compound & space group & system & experiment & method & remark & result \\
\hline
Y3Al2InN6 & P31m & - & - & DFT-PBEsol & - & electron effective mass 0.23 m_0 \\
orthorhombic Pd3Au3Sn2 & Pmm2, no. 25 & under an applied pressure of 8 GPa & - & DFT-r2SCAN & - & distance from gold to the furthest atom in its first coordination sphere 2.975 angstrom; relative change in volume ΔV/V_0 -4.824 % \\
delta-AuSn & P63/mmc & -3% biaxial strain in the (11-20) plane & - & WC & doubtful & mean Fermi speed 10.75 10⁵ m/s \\
GaBAsSb & R3m & - & - & DFT-PBE & doubtful & electron effective mass 0.31 m_0 \\
monoclinic CoNi3Si8 & C2/m, no. 12 & +0.5% [010] uniaxial strain & - & DFT-PBEsol & - & density of states within about 0.4 eV of the Fermi energy 0.193 states/eV per atom; E_strained − E_unstrained 0.142 meV atom⁻¹; σ (uniaxial, tension positive) 0.874 GPa \\
trigonal W2Mo & P-3m1, no. 164 & - & - & DFT-PBEsol & - & a-axis lattice constant 4.453 angstrom; cell parameter along the c axis 2.726 angstrom; density 16.44 g/cm3; avg. NN distance r_NN 2.725 angstrom \\
tetragonal CoFePtNi9 & P4mm, no. 99 & - & - & MACE-MPA-0 (machine-learned potential) & - & lowest Γ-point phonon frequency excluding acoustic modes (imaginary reported as negative) 92.24 cm⁻¹ \\
rhombohedral TlScTe2 & R-3m, no. 166 & - & - & TPSS & doubtful: it includes the strain energy of another functional's geometry & formation energy per atom -1.0 eV atom⁻¹ \\
tetragonal Sr2ZrHfO6 & I4/m, no. 87 & - & - & SevenNet-l3i5 (machine-learned potential) & without LO-TO splitting & top zone-centre optical mode 794 cm⁻¹ \\
trigonal InBN2 & P3m1, no. 156 & - & - & PET-MAD-S 1.6 (machine-learned potential) & - & average volume per atom 11 Å3/atom \\
trigonal TiTaNbC3 & P3m1, no. 156 & - & - & MACE-MPA-0 (machine-learned potential) & - & G_VRH 203.8 GPa; E_VRH 504.0 GPa; single-crystal elastic constant C11 575.3 GPa; single-crystal elastic constant C12 173.0 GPa; single-crystal elastic constant C13 204.4 GPa; single-crystal elastic constant C33 552.9 GPa \\
In3GaS4 & - & isolated sheet, biaxial in-plane strain ε = +1% & - & DFT-PBEsol & - & avg. NN distance r_NN 2.456 angstrom; thickness between the outermost atoms 5.105 angstrom; distance from gallium to the furthest atom in its first coordination sphere 2.627 angstrom \\
cubic tetrabromogermane (GeBr4) & P-43m, no. 215 & biaxially strained by +1.5% in the (001) plane & - & LAK & doubtful & m_h* (harmonic average over directions) 2.436 m_0 \\
tetragonal V4CoB2Ge & I4/mcm, no. 140 & - & - & DFT-PBE & - & largest atomic spin magnetic moment 0.590 Bohr magnetons \\
tetragonal CsRbNaScF6 & P4/nmm, no. 129 & - & - & DFT-PBEsol & - & formation energy per atom -3.3 eV atom⁻¹ \\
hexagonal GaI3O9 & P63, no. 173 & biaxially strained by +3.6% in the (0001) plane & unstrained GaI3O9 (P63): band gap = 3.94 eV (powder, optical measurement) & DFT (LDA) & - & calculated electronic band gap 3.1 eV \\
SrRuO3 & I4/mcm & +2.25% biaxial strain in the (001) plane, other dimensions held & - & PET-OMat-S (machine-learned potential) & - & E_strained − E_unstrained 12.67 meV atom⁻¹; mean biaxial stress (tension positive) 6.872 GPa \\
hexagonal germanium(IV) oxide & - & - & - & DFT-r2SCAN & - & lowest Γ-point phonon frequency excluding acoustic modes (imaginary reported as negative) 120.9 cm⁻¹ \\
HfTi3Si3Ge & Pm & +1.2% biaxial strain in the (010) plane & - & rSCAN & - & average volume per atom 16 Å3/atom \\
BeAl2S4 & - & isolated sheet & - & DFT-PBEsol & - & average in-plane Young's modulus of the sheet 124.7 N/m \\
cubic perovskite calcium titanium trioxide & - & - & CaTiO3 (perovskite, Pnma): shear modulus = 104 GPa, Poisson's ratio = 0.25 & PET-MAD-S 1.6 (machine-learned potential) & - & G_VRH 113.5 GPa; E_VRH 283.4 GPa; single-crystal elastic constant C11 361.6 GPa; single-crystal elastic constant C12 101.3 GPa; single-crystal elastic constant C44 103.5 GPa; ν_H 0.249 \\
Fe2CoPd & P4/mmm & -1.5% biaxial strain in the (001) plane, other dimensions held & - & DFT-PBE & - & density of states within about 0.2 eV of the Fermi energy 0.783 states/eV per atom; mean Fermi speed 3.260 10⁵ m/s; DOS spin polarization near E_F -61.69 %; largest atomic spin magnetic moment 2.778 Bohr magnetons \\
rock-salt vanadium(IV) carbide & - & biaxially strained by +1.6% in the (001) plane & - & DFT (LDA) & - & density of states within about 0.2 eV of the Fermi energy 0.575 states/eV per atom; mean Fermi speed 4.590 10⁵ m/s \\
LaCd4 & I4/mmm & +1.8% shear strain between [100] and [001] & - & DFT-r2SCAN & - & avg. NN distance r_NN 2.929 angstrom; shortest Cd nearest-neighbour distance 2.735 angstrom; distance from cadmium to the furthest atom in its first coordination sphere 3.239 angstrom \\
monoclinic In2GaAl2P5 & Cm, no. 8 & biaxially strained by -1% in the (001) plane & - & DFT-PBE & doubtful & electron effective mass 0.13 m_0 \\
rhombohedral SbGaSe2Te & R3m, no. 160 & - & - & PBEsol+D3(BJ) & - & calculated electronic band gap 0.0 eV \\
Co3PtNiSi5 & P4mm & - & - & DFT-PBE & - & average volume per atom 12 Å3/atom \\
InAlPSb & Pmm2 & - & - & DFT-PBE & without LO-TO splitting & top zone-centre optical mode 349 cm⁻¹ \\
trigonal CdZnO2 & P3m1, no. 156 & lattice parameters set to MgZnO2 values & - & MACE-MPA-0 (machine-learned potential) & - & lowest Γ-point phonon frequency excluding acoustic modes (imaginary reported as negative) 35.73 cm⁻¹ \\
H2MnO2 & - & isolated sheet & - & PBE+D2 & - & calculated electronic band gap 0.0 eV \\
Ba2TiSnO6 & Fm-3m & - & - & DFT-PBE & - & calculated minimum vertical band gap 2.633 eV \\
hexagonal WMoS2Se2 & P-6m2, no. 187 & +3% (0001) biaxial strain, out-of-plane dimension fixed & - & PBE+D3(BJ) & - & lowest Γ-point phonon frequency excluding acoustic modes (imaginary reported as negative) 28.18 cm⁻¹ \\